Calculations on tetragonal Rh2PdAl3 (P4/mmm) with rMS-RPBEl (remark: doubtful: it includes the strain energy of another functional's geometry) yield a formation enthalpy of -1.1 eV per atom.

Calculations on 1T-MnSe2 with BEEF-vdW (remark: doubtful: it relaxed to a cell whose proportions differ from the given one's by over 8%) yield a volume per atom of 24 Å3/atom. Experimentally, MnSe2 (Pa-3) has a volume of 22.02 Å³/atom (diffraction).

Calculations on tetragonal Zn2ScPd3 (P4/mmm) with PET-OMAD-S (machine-learned potential) yield a lowest zone-center optical phonon frequency (negative if imaginary) of 87.42 cm-1.

With DFT-r2SCAN, we obtain for rhombohedral Sn6PbSi3 (R3m) (using the Sn6GeSi3 cell parameters) a density of electronic states g(E) within roughly 0.2 eV on either side of the Fermi level of 0.142 states/eV per atom.

With SevenNet-0 (machine-learned potential), we obtain for trigonal Ba3SrNb2O9 (P-3m1) ((10-10) biaxial strain, ε_∥ = -4.5%, ε_⊥ = 0) (remark: without LO-TO splitting) an ω_max(Γ) of 859 cm-1.

Calculations on monoclinic K2Tl3InCl6 (C2) with DFT-HSE06 (remark: doubtful) yield a hole conductivity effective mass (directional harmonic mean) of 1.052 m_0.

With HISS+SOC, we obtain for In2GaAlAs4 (I-4) a volume per atom of 25 Å3/atom.

Calculations on monoclinic BaCaS4 (P2/c) with DFT-r2SCAN yield an electron band mass of 0.73 m_0.

With DFT-r2SCAN, we obtain for orthorhombic Ba3Ti2O7 (Fmm2) (uniaxial [010] strain of -2.25%) a static k value of 28.

With DFT-r2SCAN, we obtain for rhombohedral B4PAs2Sb (R3m) a volume per atom of 14 Å3/atom.

With HSEsol, we obtain for cubic Y6LuScO2 (Fm-3m) a volume per atom of 23 Å3/atom.

With vdW-DF-C09, we obtain for trigonal IrOCl (P3m1) (remark: doubtful: it relaxed to a cell whose proportions differ from the given one's by over 8%) a frequency of the highest optical mode at Γ in the computed cell of 482.2 cm-1.

With DFT-PBEsol, we obtain for trigonal CdAs2O6 (P-31m) a volume per atom of 11 Å3/atom. In the lab, it shows a volume of 10.91 Å³/atom (293 K, diffraction).

Calculations on triclinic Na2YLiI5Br (P1) with DFT-PBEsol yield a polycrystalline shear modulus in the Voigt-Reuss-Hill approximation of 5.96 GPa, an E_VRH of 15.01 GPa, a VRH Poisson's ratio of 0.260, a v_L (polycrystal) of 2.153 km s⁻¹ and a v_t (polycrystal) of 1.226 km s⁻¹.

Calculations on tetragonal SiO2 (I-42d) (uniaxial [110] strain of +1%) with DFT-HSE06 yield a calculated lowest direct bandgap of 7.545 eV. In the lab, unstrained SiO2 (P42/mnm) shows an optical gap of 8.75 eV (single crystal, 290 K, optical absorption threshold).

Calculations on TaNbMo10 (C2/m) with r²SCAN+SOC yield a density of electronic states g(E) within roughly 0.4 eV on either side of the Fermi level of 0.501 states/eV per atom.

Calculations on orthorhombic BeCd4SeTe4 (Imm2) with DFT (LDA) yield an electron band mass of 0.07 m_0.

With DFT-PBEsol, we obtain for monoclinic MgZnCd5Te7 (Cm) (at a pressure of 1 GPa) a lowest zone-center optical phonon frequency (negative if imaginary) of 22.37 cm-1.

Calculations on tetragonal In2SnF4 (I4/mmm) with rVV10 yield a lowest zone-center optical phonon frequency (negative if imaginary) of 42.33 cm-1.

With DFT-PBEsol, we obtain for rhombohedral MgInAlO4 (R3m) an orientationally averaged refractive index in the long-wavelength limit of 1.908 and an optical anisotropy Δn (n_e − n_o) of -0.090.

With DFT-r2SCAN, we obtain for cubic MgPtIn (F-43m) a density of electronic states g(E) within roughly 0.2 eV on either side of the Fermi level of 0.429 states/eV per atom, a mean magnitude of the group velocity on the Fermi surface of 9.272 10⁵ m/s, a polycrystalline shear modulus in the Voigt-Reuss-Hill approximation of 24.32 GPa, an E_VRH of 67.18 GPa, a single-crystal elastic constant C11 of 129.2 GPa and a single-crystal elastic constant C12 of 76.48 GPa.

Calculations on CaSnPb3S5 (Imm2) with DFT-r2SCAN yield a volume per atom of 26 Å3/atom.

Calculations on cubic TiTe2 (Fd-3m) with BLYP yield a lowest zone-center optical phonon frequency (negative if imaginary) of -36.77 cm-1.

Calculations on orthorhombic B4P2AsSb (Pmm2) (at a pressure of 10 GPa) with AM05 yield a calculated lowest direct bandgap of 0.711 eV.